Computed values

Crystal, Symmetry, System, Method, Atomic volume [Å³/atom], experiment
α-diplatinum silicide, -, -, DFT-PBEsol, 14.2, volume = 15.49 Å³/atom (diffraction)
hafnium nickel phosphide HfNiP, P-6m2, +1.2% (0001) biaxial strain, r²SCAN+SOC, 14.5, -